Mn2FeGaO6 (space group P1) (at 600 K) was studied in r²SCAN+U, where its median heat-carrier MFP equals 12 nm, its thermal-conductivity-weighted median phonon group velocity equals 3.7 km s⁻¹ and its median heat-carrier lifetime equals 2.7 ps.
Within r²SCAN, β-lithium metatitanate is found to have an E_f of -2.87 eV/atom. When it is measured, the formation enthalpy is -1671 kJ/mol (298.15 K, National Bureau of Standards selected value).
Within r²SCAN+rVV10, Ba₂SSe₃ (space group P1) (300 K) is found to have a frequency at 50% cumulative lattice thermal conductivity of 33 cm-1 and a frequency at 90% cumulative lattice thermal conductivity of 79 cm-1.
Al₅Au₂Sr (space group Immm) was studied in r²SCAN, where its Drude plasma energy equals 4.9 eV, its rms Fermi velocity equals 0.82 ×10⁶ m/s, its N_↑(EF) + N_↓(EF) equals 0.27 per eV per atom, its electron-phonon interaction constant λel-ph equals 0.36, its transport electron-phonon coupling constant equals 0.35 and its phonon energy at which the cumulative transport electron-phonon coupling reaches half its total equals 19 meV.